{"compound": "Ga2AlN3", "space_group": "P3m1", "system": "+3% uniaxial strain along [11-20], other dimensions held", "method": "GW (G0W0 from PBEsol)", "theoretical minimum direct band gap [eV]": 3.511, "observed": "Ga2AlN3 (alloy, P63mc): band gap = 4.09 eV (film, photoluminescence peak)"}
{"compound": "tetragonal Al1 O6 Sc1 Y2", "space_group": "P4/mmm", "method": "B3LYP", "theoretical minimum direct band gap [eV]": 4.378}
{"compound": "cotunnite-type barium hydride", "method": "PBE", "theoretical minimum direct band gap [eV]": 3.357}
{"compound": "hexagonal Al1 As1 B1 N1", "space_group": "P6̄m2", "system": "with the lattice vectors of AlBNP", "method": "r2SCAN0", "remark": "doubtful: the k-mesh, or the interpolation on it, may be too coarse", "theoretical minimum direct band gap [eV]": 1.706}
{"compound": "cubic TlCl (thallium chloride)", "space_group": "Fm3̄m", "method": "GW (G0W0 from PBE)", "theoretical minimum direct band gap [eV]": 3.937, "observed": "TlCl (Pm-3m): smallest direct gap = 3.42 eV"}
{"compound": "GeSiN2", "space_group": "P3m1", "method": "optB88-vdW", "theoretical minimum direct band gap [eV]": 1.532}
{"compound": "gamma-TeO2", "space_group": "P212121", "system": "-1% biaxial strain in the (100) plane", "method": "PBE0@PBE", "theoretical minimum direct band gap [eV]": 5.065, "observed": "unstrained TeO2 (alpha-TeO2 (paratellurite), P41212): smallest direct gap = 3.79 eV (powder, diffuse reflectance spectroscopy)"}
{"compound": "cubic Cs4 S4 Se1", "space_group": "P4̄3m", "system": "+4.5% biaxial (111) strain at constant perpendicular cell length", "method": "HSE06@PBE", "theoretical minimum direct band gap [eV]": 1.992}
{"compound": "cubic potassium cadmium fluoride", "method": "PBE0@PBE", "theoretical minimum direct band gap [eV]": 7.847}
{"compound": "orthorhombic Br1 Cs1 Ge1 I2", "space_group": "Pmmm", "system": "+2% [100] uniaxial strain, lateral dimensions fixed", "method": "PBEsol", "theoretical minimum direct band gap [eV]": 1.719}
{"compound": "tetragonal HgBr (mercurous bromide)", "space_group": "I4/mmm", "system": "+1.6% [100] uniaxial strain", "method": "HSE06@PBE", "theoretical minimum direct band gap [eV]": 3.353}
{"compound": "orthorhombic Cd3 Se1 Te2", "space_group": "Imm2", "system": "P = 8 GPa", "method": "PBEsol0", "theoretical minimum direct band gap [eV]": 2.379}
{"compound": "Ba3ZrTi2O9", "space_group": "Pmm2", "system": "+2.25% shear strain between [100] and [010]", "method": "PBE", "theoretical minimum direct band gap [eV]": 2.510}
{"compound": "cubic aluminum fluoride", "system": "-2% equibiaxial strain in (001)", "method": "HSE06@PBE", "theoretical minimum direct band gap [eV]": 11.15, "observed": "unstrained AlF3 (R-3c): band gap = 11.0 eV (approximate value)"}
{"compound": "monoclinic As1 S1 Se2 Tl3", "space_group": "Cm", "system": "+0.8% [001] uniaxial strain", "method": "PBE", "theoretical minimum direct band gap [eV]": 0.973}
{"compound": "orthorhombic ordered Cd₀.₅Zn₀.₅F₂", "space_group": "Cmmm", "system": "P = 3 GPa", "method": "PBEsol+D3", "theoretical minimum direct band gap [eV]": 3.196}
{"compound": "wurtzite aluminum nitride", "space_group": "P6₃mc", "system": "-0.5% equibiaxial strain in (101̄0)", "method": "GW (G0W0 from PBE)", "theoretical minimum direct band gap [eV]": 5.682, "observed": "unstrained AlN (wurtzite, P63mc): band gap = 6.2 eV (300 K, direct)"}
{"compound": "La2Ag2Ti3O10", "space_group": "I4/mmm", "system": "at 10 GPa", "method": "LDA", "theoretical minimum direct band gap [eV]": 1.783}
{"compound": "SrCuSb", "space_group": "F-43m", "method": "PBE", "remark": "doubtful: the gap is so narrow that the bands may be crossed or inverted", "theoretical minimum direct band gap [eV]": 0.256}
{"compound": "cubic Bi1 Br6 Cu1 K2", "space_group": "Fm3̄m", "system": "with the lattice vectors of K₂CuBiI₆", "method": "HSE06", "theoretical minimum direct band gap [eV]": 2.689}
{"compound": "rock-salt thallium iodide", "system": "+1% biaxial (001) strain at constant perpendicular cell length", "method": "GW (G0W0 from PBE)", "theoretical minimum direct band gap [eV]": 3.406, "observed": "unstrained TlI (Cmcm): band gap = 2.8 eV"}
{"compound": "cubic SnSe₂ (tin diselenide)", "space_group": "Fd3̄m", "method": "PBEsol+SOC", "remark": "doubtful: the gap is so narrow that the bands may be crossed or inverted", "theoretical minimum direct band gap [eV]": 0.233, "observed": "SnSe2 (phase not stated): smallest direct gap = 1.97 eV (single crystal, 77 K, allowed direct transitions, n-type, optical absorption)"}
{"compound": "alpha-cesium chloride", "method": "GW (G0W0 from PBE)", "theoretical minimum direct band gap [eV]": 7.482, "observed": "band gap = 8.4 eV (approximate, exciton absorption not clearly separated, optical absorption)"}
{"compound": "rock-salt sodium bromide", "method": "HSE06@PBE", "theoretical minimum direct band gap [eV]": 5.313, "observed": "band gap = 7.5 eV (NaCl structure, approximate value)"}